Simulation summary

When TiNiSi (space group C2/m) is calculated with HSE03, the calculated band gap is 0.00 eV. We ran r²SCAN on Sr2FeAuO6 (space group R-3) (remark: not the ground state; doubtful) and found that its bulk modulus is 160 GPa. We ran PBEsol+D3 on CaF2 (space group Pnnm) and found that its formation energy is -4.19 eV per atom. In experiments on CaF2 (Fm-3m), the formation enthalpy is -290.2 kcal/mol (291 K, precipitated). When SrTaP2O8 (space group C2/m) is calculated with PET-OMat-S (machine-learned potential), the lowest optical phonon at the zone centre (negative if imaginary) is 32.59 cm⁻¹. We ran GGA-PBEsol on ordered ZrGe0.5Si0.5O4 (space group C2/m) and found that its lowest optical phonon at the zone centre (negative if imaginary) is 55.67 cm⁻¹. When ZrReSeTe3 (space group P3m1) is calculated with rev-vdW-DF2, the density of states within about 0.2 eV of the Fermi level is 0.621 states/eV per atom. We ran r²SCAN on Ge3Si2C (space group P3m1) (remark: without LO-TO splitting) and found that its highest zone-center phonon is 749 cm⁻¹. When Ni2Zn2Ge (space group P-3m1) is calculated with HSE, the formation energy is -0.25 eV per atom. When ordered HgS0.75Se0.25 (space group R3m) is calculated with PET-OMAD-S (machine-learned potential), the formation energy is -0.19 eV per atom. When Ti3RuAl2N2 (space group P3m1) is calculated with PET-MAD-S 1.6 (machine-learned potential), the elastic constant C44 is 120.2 GPa, the Poisson's ratio (Hill average) is 0.204, the longitudinal speed of sound in a polycrystal is 7.376 km/s, the transverse speed of sound in a polycrystal is 4.495 km/s and the elastic Debye temperature is 628.4 K. We ran GGA-PBEsol on CaRh2TlSn (space group I4mm) (at 5 GPa) and found that its lowest optical phonon at the zone centre (negative if imaginary) is 61.98 cm⁻¹. When CoAl2Si (space group P63/mmc) is calculated with r²SCAN, the density is 4.466 g/cm³, the mean distance to the nearest neighbour is 2.397 Å, the lattice constant a is 4.002 Å, the lattice constant c is 7.557 Å and the mean distance from the Co site to its 3 nearest neighbours is 2.311 Å. When InMnSn (space group P4/nmm) is calculated with GGA-PBEsol, the elastic constant C33 is 160.1 GPa, the elastic constant C44 is 37.00 GPa, the largest spin moment on one atom is 3.044 μB, the Poisson's ratio (Hill average) is 0.246, the longitudinal speed of sound in a polycrystal is 3.797 km/s and the transverse speed of sound in a polycrystal is 2.203 km/s. We ran r²SCAN on ordered Ge0.5Si5.5C (space group R3m) ([0001] axis strained by -2.4%, remaining dimensions unchanged) (remark: without LO-TO splitting) and found that its highest zone-center phonon is 766 cm⁻¹. We ran r²SCAN on CrAs2 (space group C2/m) ([001] axis strained by +4.5%, remaining dimensions unchanged) and found that its density of states within about 0.2 eV of the Fermi level is 0.315 states/eV per atom, its energy relative to the unstrained cell is 22.40 meV/atom and its uniaxial stress, positive in tension is 10.14 GPa. We ran GGA-PBEsol on CaTiF6 (space group Fm-3m) (+1% axial strain in the [110] direction) and found that its static dielectric constant is 6.5. When Ba2Cd2P2O (space group I4/mmm) is calculated with DFT-LDA, the density of states within about 0.2 eV of the Fermi level is 0.134 states/eV per atom. When ScZrRh2 (space group Fm-3m) is calculated with SevenNet-l3i5 (machine-learned potential) (remark: without LO-TO splitting), the highest zone-center phonon is 218 cm⁻¹. When Pb5SnS4Se2 (space group P-3m1) is calculated with GGA-PBEsol (remark: without LO-TO splitting), the highest zone-center phonon is 225 cm⁻¹. When HfTe (space group I41md) (+6.75% [110]/[001] shear strain) is calculated with HSE12s, the energy relative to the unstrained cell is 18.04 meV/atom and the shear stress is 3.821 GPa. When AlB2As3 (space group I-4m2) is calculated with AM05, the calculated band gap is 0.73 eV. We ran r2SCAN+rVV10 on CaZn2SiAs (space group I4mm) and found that its density of states within about 0.2 eV of the Fermi level is 0.302 states/eV per atom. When zinc-blende AlP (space group F-43m) ((111) in-plane biaxial strain of +3%, no out-of-plane cell relaxation) is calculated with GGA-PBEsol (remark: without LO-TO splitting), the highest zone-center phonon is 412 cm⁻¹. Experiment gives unstrained AlP (F-43m) a zone-centre TO phonon of 54.6 meV (300 K). We ran CAM-B3LYP on LuInC3N6 (space group R3c) and found that its volume is 14.8 Å³ per atom. We ran DFT-LDA on Zn7S5Te2 (space group R3m) (remark: doubtful: it includes the strain energy of another functional's geometry) and found that its formation energy is -0.72 eV per atom. When NbRhNi (space group P63/mmc) is calculated with WC, the density of states within about 0.2 eV of the Fermi level is 0.574 states/eV per atom. We ran GGA-PBEsol on PdGe (space group P213) (lattice parameters set to NiGe values) (remark: without LO-TO splitting) and found that its highest zone-center phonon is 294 cm⁻¹. When GaAl3BAs5 (space group R3m) is calculated with PET-OMat-S (machine-learned potential), the bulk modulus is 71 GPa. When Sr2Al3 (space group Fdd2) is calculated with GGA-PBEsol, the density of states within about 0.2 eV of the Fermi level is 0.599 states/eV per atom, the shear modulus (Hill average) is 23.19 GPa, the Young's modulus (Hill average) is 58.27 GPa, the Poisson's ratio (Hill average) is 0.256, the longitudinal speed of sound in a polycrystal is 4.743 km/s and the transverse speed of sound in a polycrystal is 2.715 km/s. We ran MACE-MPA-0 (machine-learned potential) on zinc-blende LiI (space group F-43m) and found that its volume is 33.5 Å³ per atom. Experimentally, LiI (Fm-3m) has a volume of 27.00 Å³/atom (diffraction). We ran SevenNet-l3i5 (machine-learned potential) on Ti2Pt3 (space group C2/m) and found that its shear modulus (Hill average) is 58.78 GPa, its Young's modulus (Hill average) is 160.2 GPa, its Poisson's ratio (Hill average) is 0.362, its longitudinal speed of sound in a polycrystal is 4.339 km/s, its transverse speed of sound in a polycrystal is 2.015 km/s and its elastic Debye temperature is 270.3 K. When ordered Ba0.75Sr0.25C2 (space group C2) (+5.4% [100]/[010] shear strain) is calculated with GGA-PBEsol, the energy relative to the unstrained cell is 5.194 meV/atom and the shear stress is 1.397 GPa.